Calculated properties

formula	symmetry	case	observed	functional	remark	calculated energy band gap [eV]
Cd3Pt2Rb	Cmcm	-	-	DFT-r2SCAN	-	0.00
HfRa2O4	I4/mmm	start: HSE06	-	G0W0 from HSE06 with spin-orbit coupling	-	5.63
Sn3Co4LuSb9	R3	-	-	DFT-HSE06	-	0.15
Ti3Ta3N7	P1	-	-	DFT-PBEsol	-	0.00
Li5NbO5	C2/m	-	-	DD-RSH-CAM with spin-orbit coupling	-	6.35
Hg2TaNbO6	P1	-	-	DFT-HSE06	-	3.76
Ga2AlV3O12	P-1	-	-	DFT-HSE06	-	3.39
Y2CF2	P63mc	-	-	DFT-r2SCAN	-	1.31
MgCa4S5	I4/mmm	-	-	r²SCANh	-	3.39
SiTe	C2/m	-	SiTe (amorphous): optical gap = 1.24 eV (mobility edge to mobility edge transition, pump-probe reflectivity)	DFT-HSE06	-	0.00
tetragonal strontium molybdate	-	-	-	DFT-HSE06	-	5.25
SrB2C8	C2/c	-	-	DFT-HSE06	-	0.78
Nb4ScC4N	P3m1	-	-	DFT-r2SCAN	-	0.00
Zr3S4	R3m	no spin	-	DFT-r2SCAN	-	0.00
cubic pyrochlore scandium pyrogermanate	-	-	-	DFT-HSE06	-	5.63
RhPS	P213	-	-	DFT-HSE06	-	2.25
W6BaBr3Cl11	P21	-	-	DFT-r2SCAN	-	3.50
SnAl6Ba2Te12	C2	-	-	DFT-HSE06	-	2.37
CrPdLiO4	Imma	-	-	r²SCAN+U	-	1.03
SnGa2CdSb4	I-4	-	-	DFT-HSE06	without spin-orbit coupling	0.24
Au3Pd2Hf	P4/mmm	-	-	DFT-r2SCAN	-	0.00
lithium peroxide	C2/m	-	LiO (P63/mmc): optical gap = 3.0 eV (powder, 295 K, UV/Vis diffuse reflectance)	DFT-HSE06	-	1.12
SiAs5	P2/m	-	-	r²SCAN+rVV10	-	0.60
WYN3	C2/c	-	-	DFT-r2SCAN	-	2.72